Computed values

Within HSE06, ZrHfPt [No. 129] is found to have an average volume per atom of 19.6 A^3/atom.
Within r2SCAN+D4, RbH [No. 194] is found to have an average volume per atom of 25.9 A^3/atom. As measured, RbH (Fm-3m) has a volume of 27.50 Å³/atom (diffraction).